AlGaInAs3, thin film exposing the (010) face, ~10 Å thick ({100} of the parent tetragonal lattice) by PW91 => calculated lowest direct bandgap 0.929 eV
GaScAlN3 [I4mm, #107] by vdW-DF => calculated lowest direct bandgap 0.915 eV
B1 cesium bromide (001) surface, 7.2 Å thin film by LDA => calculated lowest direct bandgap 4.734 eV; vs expt.: bulk CsBr (CsCl type, Pm-3m): band gap 7.3 eV (mostly low-temperature values)
BaZrGe2 [Pmn21], (100) surface, 3.9 Å film by PBE => calculated lowest direct bandgap 0.179 eV
rock-salt SrTe [Fm-3m], (110) surface, 9.4 Å film by PW91 => calculated lowest direct bandgap 1.897 eV; vs expt.: bulk SrTe (Fm-3m): smallest direct gap 3.6 eV (optical spectroscopy)
alpha-gallium(III) oxide (0001) surface [R-3c, #167], 6.7 Å thin film by GLLB-SC => calculated lowest direct bandgap 5.784 eV; vs expt.: bulk Ga2O3 (corundum, R-3c): smallest direct gap 5.32 eV
CsRbO2 [Imm2] by HSE06@PBE => calculated lowest direct bandgap 3.418 eV
ordered Mg0.2Cd0.2Zn0.6Se [R3m, #160] by HSE06 => calculated lowest direct bandgap 2.088 eV
wurtzite BP [P63mc], (10-10) surface, 8.3 Å film by HSE06@PBE => calculated lowest direct bandgap 2.570 eV; vs expt.: BP (F-43m): smallest direct gap 4.25 eV (film, photo- and electroreflectance)
ZrHf2S6 [C2/m, #12], two-dimensional (2D) nanosheet, 2 monolayers by GLLB-SC => calculated lowest direct bandgap 2.310 eV
CdZnTe2 [R3m], (11-20) surface, 6.8 Å film by HSE06@PBE => calculated lowest direct bandgap 2.255 eV
GaIn2As3 [Cc, #9] by HSEsol => calculated lowest direct bandgap 0.600 eV
zircon-type LuVO4 [I41/amd], (110) surface, 10.0 Å film by r2SCAN+rVV10 => calculated lowest direct bandgap 3.050 eV; vs expt.: bulk LuVO4 (I41/amd): band gap 3.8 eV (single crystal)
anatase iridium oxide (110) surface, 5.5 Å thin film by PBEsol (remark: doubtful: the gap is so narrow that the bands may be crossed or inverted) => calculated lowest direct bandgap 0.140 eV
BiSbSTe2 [R3m, #160] by PBE+D3 => calculated lowest direct bandgap 0.153 eV
ZnSrNF (100) surface [P4/nmm, #129], 7.3 Å thin film by HSE06@PBE => calculated lowest direct bandgap 2.103 eV
ordered InSe0.5S0.5 [Cm, #8] by r2SCAN+D3(BJ) => calculated lowest direct bandgap 1.822 eV
ferroelectric LiNbO3 [R3c], (11-20) surface, 7.7 Å film by PBE0@PBE => calculated lowest direct bandgap 5.484 eV; vs expt.: bulk LiNbO3 (R3c): smallest direct gap 3.9 eV (single crystal, 298 K, direct transition)
BiSbSeTe2 [R3m, #160] by HSE06 => calculated lowest direct bandgap 0.467 eV
hafnia (HfO2), thin film exposing the (100) face, ~7 Å thick by PBE => calculated lowest direct bandgap 3.760 eV
ordered Cd0.5Hg0.5Se0.5Te0.5 (11-20) surface [P3m1, #156], 8.8 Å thin film by r²SCAN => calculated lowest direct bandgap 1.417 eV
YScN2 [P4/nmm], (100) surface, 10.1 Å film by HSE06 => calculated lowest direct bandgap 1.563 eV
γ-yttrium pyrosilicate (010) surface [P21/c, #14], 16.2 Å thin film by HSE06@PBE => calculated lowest direct bandgap 5.967 eV
ordered In0.5Ga0.5Se [P63mc, #186], two-dimensional (2D) nanosheet, 3 monolayers by PBE => calculated lowest direct bandgap 0.876 eV